Calculated properties

Ni3AuCu2Sn2 (Amm2, orthorhombic) (+2% uniaxial strain along [001]) was studied in PBEsol, where its atomic volume equals 14.0 Å3/atom. ordered PbSe0.5S1.5 (Cmmm, orthorhombic) was studied in PET-MAD-S 1.6 (machine-learned potential), where its atomic volume equals 24.9 Å3/atom. Within PBEsol, Zr2Ti2MoC4 (Cm) (-3% biaxial strain in the (001) plane) is found to have an atomic volume of 11.7 Å3/atom. Within SOGGA, YHfIr2 (P4/mmm, tetragonal) is found to have an atomic volume of 18.0 Å3/atom. Within r²SCAN, B2 NiMn (Pm-3m) (-1% uniaxial strain along [001]) is found to have an atomic volume of 12.4 Å3/atom. As measured, unstrained NiMn (Pm-3m) has a volume of 13.23 Å³/atom (diffraction). Within HSE12s, GdLa2O4Cl (P4/mmm, tetragonal) is found to have an atomic volume of 18.6 Å3/atom. Within PBEsol, Ta4W2Mo3 (P-3m1, trigonal) is found to have an atomic volume of 16.3 Å3/atom. BaAg2As2 (I4/mmm, tetragonal) (-0.8% uniaxial strain along [001]) was studied in r²SCAN, where its atomic volume equals 23.5 Å3/atom. As measured, unstrained BaAg2As2 (I4/mmm) has a volume of 23.02 Å³/atom (295 K, diffraction). Within AM05, RbCl2 (I4/mmm, tetragonal) (-1.5% biaxial strain in the (110) plane) is found to have an atomic volume of 34.5 Å3/atom. Within r²SCAN, Ba2Ag2Zn4GaPb (C2, monoclinic) (-0.8% uniaxial strain along [010]) is found to have an atomic volume of 23.9 Å3/atom. Within r²SCAN, Sr3Cr2O8 (R-3m, rhombohedral) (-0.75% uniaxial strain along [0001]) is found to have an atomic volume of 13.9 Å3/atom. In the lab, unstrained Sr3Cr2O8 (R-3m) shows a volume of 13.89 Å³/atom (diffraction). Within HSEsol, NiAg5In4 (C2/m, monoclinic) (+1.2% biaxial strain in the (001) plane) is found to have an atomic volume of 20.2 Å3/atom.